{"formula": "NiPS3", "sg": "C2/m", "xc": "r2SCAN+rVV10", "remark": "not the ground state", "net spin moment [μB per atom]": 0.40}
{"formula": "CaMgH4", "sg": "P21/m", "case": "(100) surface, 5.8 Å film", "xc": "SCAN", "remark": "doubtful: it includes the strain energy of another functional's geometry", "specific surface energy [J m⁻²]": 0.83}
{"formula": "ZrS2", "sg": "P6_3mc", "xc": "LDA", "remark": "doubtful: it includes the strain energy of another functional's geometry", "formation energy from the elements [eV atom⁻¹]": -1.68, "experiment": "ZrS2 (P-3m1): formation enthalpy = -135.3 kcal/mol (298 K)"}
{"formula": "r-BN", "case": "sheet, 3 layers", "xc": "HSE06@PBE", "remark": "doubtful", "ionization potential (IP) [eV]": 6.42}
{"formula": "ZrNCl", "sg": "R-3m", "case": "sheet, 2 layers", "xc": "HSE06", "calculated Eg [eV]": 2.83, "experiment": "bulk ZrNCl (R-3m): band gap = 2.5 eV"}
{"formula": "Bi4ZnCdS8", "sg": "I-4", "xc": "PBE", "formation energy from the elements [eV atom⁻¹]": -0.39}
{"formula": "Sc2In2AlGaN6", "sg": "Pmm2", "case": "Sn substituting for In (site 2 of 2), 1 in 4", "xc": "AM05", "remark": "doubtful", "calculated largest spacing between adjacent energy levels near the Fermi level [eV]": 1.161}
{"formula": "IrPtO4(100)", "sg": "P-42_1m", "case": "4.6 Å film", "xc": "LDA", "density of states within about 0.2 eV of the Fermi energy [states/eV per atom]": 0.796}
{"formula": "LiCaAlF6(11-20)", "sg": "P312", "case": "5.0 Å film", "xc": "PBE0@PBE", "ionization potential (IP) [eV]": 10.56}
{"formula": "InBiC3N6", "sg": "R3c", "case": "Sn substituting for Bi, 1 in 4", "xc": "r2SCAN", "total magnetic moment per cell [μ_B]": 1, "maximum local spin moment [μ_B]": 0.175}
{"formula": "TiTaRe2", "sg": "Fm-3m", "case": "W substituting for Ti, 1 in 8", "xc": "PBE", "cell length a [Å]": 6.327, "⟨dNN⟩ (dopant site, 8-fold coordination) [Å]": 2.729, "lattice volume change on a per-atom basis [%]": 0.069}
{"formula": "SiO2(010)", "sg": "Cc", "case": "4.4 Å film", "xc": "PBE+D3(BJ)", "calculated Eg (direct) [eV]": 5.280, "experiment": "bulk SiO2 (P42/mnm): optical gap = 8.75 eV (single crystal, 290 K, optical absorption threshold)"}
{"formula": "InGa2Al2As5(010)", "sg": "Cm", "case": "4.1 Å film", "xc": "HSE06", "calculated Eg (direct) [eV]": 2.395}
{"formula": "Ta2WTiSi4", "sg": "Pmm2", "case": "neutral Ta on the Ti site (Ta_Ti), 32-atom cell, from the pure elements", "xc": "PBEsol", "formation energy [eV]": 0.49}
{"formula": "Lu4S5O(100)", "sg": "C2", "case": "9.8 Å film", "xc": "PET-MAD-S 1.6 (machine-learned potential)", "specific surface energy [J m⁻²]": 0.74}
{"formula": "Cs2NaAlCl6", "sg": "Fm-3m", "case": "neutral Cl monovacancy (V_Cl), 30-atom cell, from the pure elements", "xc": "MACE-MPA-0+D3(BJ) (machine-learned potential)", "formation energy [eV]": 3.24}
{"formula": "TiTaGe2Si2", "sg": "F222", "xc": "PBEsol", "cell length a [Å]": 4.884, "lattice parameter b [Å]": 8.427, "length of lattice vector c [Å]": 8.661, "crystal density [g/cm3]": 8.017, "mean distance to the closest neighbouring atom [Å]": 2.569, "closest atom–atom distance [Å]": 2.554}
{"formula": "AgCuAl2", "sg": "P2/m", "case": "Ge atom occupying an Al lattice site (Ge_Al) (next to 2 Ag, 6 Al and 4 Cu), under +2.4% of biaxial strain in the (001) plane (on the ordered crystal's own axes), 12.5% Ge", "xc": "PBE", "density of states within about 0.4 eV of the Fermi energy [states/eV per atom]": 0.346}
{"formula": "HgZnSTe", "sg": "Cm", "xc": "PET-MAD-S 1.6 (machine-learned potential)", "V/N [Å3/atom]": 27.0}
{"formula": "SrAuSi3", "sg": "I4mm", "xc": "r2SCAN+D3(BJ)", "remark": "doubtful: it includes the strain energy of another functional's geometry", "formation energy from the elements [eV atom⁻¹]": -0.40}
{"formula": "YZnAsO(100)", "sg": "P4/nmm", "case": "4.0 Å film", "xc": "PBE", "mean distance to the closest neighbouring atom [Å]": 2.277, "distance between the top and bottom atomic planes of the slab [Å]": 2.799, "closest atom–atom distance [Å]": 2.113}
{"formula": "SnSi7", "sg": "Pmm2", "case": "neutral Si vacancy (site 3 of 5), 32-atom cell, Si-rich", "xc": "MACE-MPA-0 (machine-learned potential)", "formation energy [eV]": 2.61}
{"formula": "cubic diamond (C)", "xc": "AM05", "calculated Eg (direct) [eV]": 5.639, "experiment": "smallest direct gap = 7.3 eV (diamond)"}
{"formula": "NbSSe", "sg": "P6_3mc", "xc": "WC", "calculated Eg [eV]": 0.00}
{"formula": "TiSiC2", "sg": "P3m1", "case": "under -1.5% of biaxial strain in the (0001) plane (on the ordered crystal's own axes)", "xc": "PBE0", "calculated largest spacing between adjacent energy levels near the Fermi level [eV]": 2.527, "calculated highest occupied to lowest unoccupied eigenvalue gap [eV]": 2.527}
{"formula": "MgMn2Te3", "sg": "P-3m1", "case": "Cu atom occupying a Mn lattice site (Cu_Mn) (next to 1 Mg, 1 Mn and 6 Te), 1 in 12", "xc": "PBE", "remark": "doubtful: the moment doesn't fit the electron count, so bands are partly filled on this k-mesh", "total magnetic moment per cell [μ_B]": 5.111, "maximum local spin moment [μ_B]": 4.271}
{"formula": "skippenite (Bi2Se2Te)", "sg": "R-3m", "case": "sheet, 2 layers", "xc": "LDA", "ionization potential (IP) [eV]": 5.60}
{"formula": "GeSiO4(100)", "sg": "Cmmm", "case": "9.2 Å film", "xc": "PBEsol+D3(BJ)", "ionization potential (IP) [eV]": 7.75}
{"formula": "Ru2N", "sg": "R-3m", "case": "(11-20) surface, 5.4 Å film", "xc": "PET-OMat-S (machine-learned potential)", "specific surface energy [J m⁻²]": 0.88}
{"formula": "CoNiSnSi(110)", "sg": "P4mm", "case": "9.1 Å film", "xc": "PBE", "specific surface energy [J m⁻²]": 0.76}
{"formula": "Ti2MoAl", "sg": "Fm-3m", "xc": "LDA", "remark": "doubtful: the average over energy may be far from the value at the Fermi level itself, and can even change the other way", "density of states within about 0.4 eV of the Fermi energy [states/eV per atom]": 0.669}
{"formula": "MgZn2Te3", "sg": "Pmm2", "case": "neutral Mg monovacancy (V_Mg), 24-atom cell", "xc": "r2SCAN+D3(BJ)-ATM", "remark": "doubtful: the moment doesn't fit the electron count, so bands are partly filled on this k-mesh", "total magnetic moment per cell [μ_B]": 0.774, "maximum local spin moment [μ_B]": 0.093}